Simulation summary

At the r2SCAN+rVV10 level, GeSeS in #14 shows a mean atomic volume of 25.7 Å3/atom.

According to r2SCANh, double perovskite NbScCa2O6 has a mean atomic volume of 12.1 Å3/atom.

According to r2SCAN, Zr2Sc6O in #12 has a mean atomic volume of 21.3 Å3/atom.

In the lab, NiSi2 (Fm-3m) shows a volume of 13.17 Å³/atom (diffraction). According to r2SCAN, NiSi2 in Fm-3m has a mean atomic volume of 13.0 Å3/atom.

At the r2SCAN level, SrSb in #189 shows a mean atomic volume of 37.7 Å3/atom.

At the r2SCAN+rVV10 level, cubic Laves phase LaAl2 in Fd-3m shows a mean atomic volume of 22.2 Å3/atom.

According to HSE06, PbDy2S4 in Pnma has a mean atomic volume of 24.7 Å3/atom.

According to r2SCAN, Zr6Cu7Zn16 in Fm-3m has a mean atomic volume of 14.9 Å3/atom.